Simulation summary

Formula	Symmetry	Case	lab value	Functional	Result
LaTaON2	Cc, monoclinic	-	LaTaON2 (alloy, Imma): band gap 2.0 eV (optical measurement)	HSE	calculated smallest direct band-gap energy E_g,dir 2.40 eV
Cs2TlInF6	Fm-3m, cubic	-	-	HSE	calculated band gap E_g 5.33 eV
KCu4As2	R-3m, rhombohedral	wavelength: 633, thickness: 10	-	r2SCAN+rVV10	lowest principal plasma energy 0.42 eV; width of the transparency window above the lowest plasmon 0.00 eV; power reflection coefficient at 633 nm 38 %; −ε_1/ε_2 at 633 nm 0.00; CIELAB L* 69; CIELAB a* -4
chalcopyrite CuInS2	-	-	-	the Wannier-Mott model (on r2SCAN's masses and permittivity)	Wannier-Mott exciton radius 79.9 Å; Wannier–Mott exciton Rydberg energy Ry* 0.010 eV
NaNbS3	Pna21	-	-	r2SCAN+rVV10	m*_DOS,e 1.09 m₀; smallest principal value of the conduction-band effective mass tensor 0.45 m₀; heaviest principal electron mass 1.61 m₀; splitting between the lowest and next conduction bands at the conduction band minimum 0.19 eV; hole density-of-states effective mass 1.49 m₀; effective hole mass m_h* along the direction of smallest mass 0.71 m₀
Cs2CdGe4	Imm2, orthorhombic	-	-	r2SCAN+rVV10	low-frequency dielectric constant 10.1
Ca2MgTeO6	R-3, rhombohedral	-	-	r²SCAN	ΔH_f -2.53 eV/atom
Cs2Pd3Bi3	P-6m2, hexagonal	-	-	r2SCAN+rVV10, from the Fermi surface	direction-averaged plasma frequency 2.67 eV
SrPt3B2	P6/mmm, hexagonal	-	-	r²SCAN	crystallographic density D_x 13.27 g/cc; formation energy ΔE_cp relative to the most competing phases 139 meV/atom; E_coh per atom 5.75 eV/atom; density of states at the Fermi level 0.27 per eV per atom
LuPtSi	F-43m	-	-	r²SCAN	magnetization M 0.00 μ_B/atom
OsSn2	Fm-3m, cubic	-	-	r²SCAN	atomic volume 21.5 Å3/atom
MgAlSbTe	Pmn21	-	-	HSE	calculated band gap E_g 2.33 eV
YPd3B2	P6/mmm, hexagonal	-	-	r²SCAN	minimum optical vibrational frequency -35 1/cm; maximum zone-center phonon frequency without the nonanalytic correction 528 1/cm
SrPd3B2	P6/mmm, hexagonal	-	-	r²SCAN	width of the hyperbolic energy window 0.00 eV; chroma 9; CIELAB L* 80; CIELAB a* -5; b* value 7; lowest principal plasma energy 3.21 eV
λ-Ta2O5	Pbam	-	Ta2O5 (phase not stated): formation enthalpy -488.8 kcal/mol, or -3.028 eV/atom (298 K, combustion calorimetry)	r²SCAN	ΔH_f -3.07 eV/atom
LiMgIrSn	F-43m	-	-	r²SCAN	crystallographic density D_x 8.78 g/cc; formation energy ΔE_cp relative to the most competing phases -47 meV/atom; E_coh per atom 3.91 eV/atom; density of states at the Fermi level 0.40 per eV per atom